DFT results

Within r²SCAN, Ga4O12Pb3 (P-1, #2) is found to have a cell volume per atom of 12 Å^3/atom.
Within HSE06, SeS7 (P1) is found to have a calculated minimum direct energy gap of 2.72 eV.
V4Al2CN (P-3m1) was studied in the RPA on formation and cohesion (on r2SCAN's orbitals), where its RPA-calculated E_form equals -0.67 eV per atom.
When Co2O4Si (orthorhombic, Pnma) is measured, the ordered moment is 3.3 μB (for Co, 4.2 K). Within r2SCAN+U, β-Co2O4Si is found to have a maximum on-site magnetic moment of 2.62 μ_B, a saturation magnetisation μ_0M_s of 0.00 T and an E(lowest non-FM order) − E(FM) of -11 meV per magnetic atom.
lepidocrocite (FeHO2) (Cmcm, #63) was studied in r2SCAN+U+rVV10, where its net spin moment equals 0.0 μB per atom.
SeTe2Zn3 (Cc, #9) was studied in r2SCAN+rVV10, where its cell volume per atom equals 26 Å^3/atom.
Experiment gives Ge2Sb2Te5 (P-3m1) a formation enthalpy of -96.16 kJ/mol (layered tetradymite-like, 298 K, silver-saturated, extrapolated from 455-505 K, EMF of galvanic cells). Within r2SCAN+D4, trigonal Ge2Sb2Te5 is found to have an E_form of -0.1 eV per atom.
In4LiTm3 (Im-3m, #229) was studied in r²SCAN, where its density equals 8.28 g/cm³, its E_compound − E_competing phases equals 19 meV per atom and its electronic density of states at the Fermi level N(EF) equals 0.54 per eV per atom.
Within r²SCAN, Sb2Ta (C2/m, #12) is found to have a density of 10.33 g/cm³, an E_compound − E_competing phases of -55 meV per atom, an atomisation energy per atom of 4.53 eV per atom and an electronic density of states at the Fermi level N(EF) of 0.11 per eV per atom.
Within PBEsol+DMFT at 600 K with a fixed double counting, paramagnetic, Fe7Ni3 (C2/m, #12) is found to have a DMFT spectral gap in the paramagnetic state of 0.0 eV, a largest unscreened (instantaneous) local moment along one axis within DMFT of 2.57 μ_B and a long-time local moment from DMFT of 2.22 μ_B.
Within r²SCAN, the (103) face of Ge2PtSm (Immm, #71) is found to have a work function φ of 3.9 eV.
Experimentally, Ag2MnSnS4 (monoclinic) has a band gap of 2.0 eV. Within HSE06, Ag2MnSnS4 (Pmn21) is found to have a calculated band gap of 1.8 eV.
As measured, Cl6Rb2Te (Fm-3m) has a volume of 29.66 Å³/atom (diffraction). Within r2SCAN+rVV10, vacancy-ordered double perovskite Cl6Rb2Te (Fm-3m, #225) is found to have a cell volume per atom of 29 Å^3/atom.
Within r²SCAN, Co4TaTi5 (P4/mmm, #123) is found to have a cell volume per atom of 14 Å^3/atom.
Experiment gives Co2GaMn (Fm-3m) a formation enthalpy of -120 kJ/mol (powder, 298 K, high-temperature direct synthesis calorimetry). Heusler Co2GaMn was studied in r²SCAN, where its E_form equals -0.2 eV per atom.
Within AFQMC on cohesion (against r2SCAN+rVV10), In2AlAsSe3 (Cm) is found to have an AFQMC correction to the cohesive energy of -0.07 eV per atom.